Calculated properties

Li2RhP2 [Cmc21]; r²SCAN; formation enthalpy -0.83 eV/atom
Pd4AuBi2 [C2/m]; r2SCAN+rVV10; formation enthalpy -0.22 eV/atom
RbTlI6 [Pmn2_1, #31]; r2SCANh; formation enthalpy -0.66 eV/atom
Li6SrRh2 [P6/mmm]; r²SCAN; formation enthalpy -0.04 eV/atom
rutile PtO2; rev-vdW-DF2; formation enthalpy -0.57 eV/atom [measured: PtO2 (phase not stated): formation enthalpy -134 kJ/mol (298 K)]
Li3Sc3Ge2As [P-62m]; PBEsol; formation enthalpy -0.80 eV/atom
Na16In2S7 [I4/mmm, #139]; r2SCAN+rVV10; formation enthalpy -1.07 eV/atom
KNH2 [P21/m]; r2SCAN+rVV10; formation enthalpy -0.45 eV/atom [measured: formation enthalpy -129 kJ/mol (298 K)]
Li5Ti3Ge2O5(BO3)5 [P2_1/m, #11]; r²SCAN; formation enthalpy -2.56 eV/atom
ordered K0.25Na0.75S [P-3m1, #164]; r²SCAN; formation enthalpy -1.03 eV/atom
In3SnPSe3 [P3m1, #156]; rev-vdW-DF2; formation enthalpy -0.35 eV/atom
Ga(H2PO2)3 [R-3c, #167]; r²SCAN; formation enthalpy -1.25 eV/atom